Calculated properties

compound & space group & functional & average volume per atom [Å3/atom] & experiment \\
\hline
Ti3Cu & Pm-3n & MACE-MPA-0 (machine-learned potential) & 15.5 & Ti3Cu (P4/mmm): volume = 15.53 Å³/atom (diffraction) \\
CaSr3BaTe5 & Cm, monoclinic & DFT-PBEsol & 36.2 & - \\
InLaSi2 & P-3m1, trigonal & optPBE-vdW & 24.3 & - \\
K2TeO4 & I4/mmm, tetragonal & DFT-r2SCAN & 14.9 & K2TeO4 (Pnma): volume = 18.52 Å³/atom (diffraction) \\
Sr3Ga4 & Immm & WC & 28.0 & - \\
BSi2Bi & I-42d & vdW-DF2 & 21.1 & - \\
SnNiF6 & R-3, rhombohedral & DFT-r2SCAN & 12.9 & volume = 13.18 Å³/atom (diffraction) \\
InScTe3 & P21/m, monoclinic & optB88-vdW & 34.6 & - \\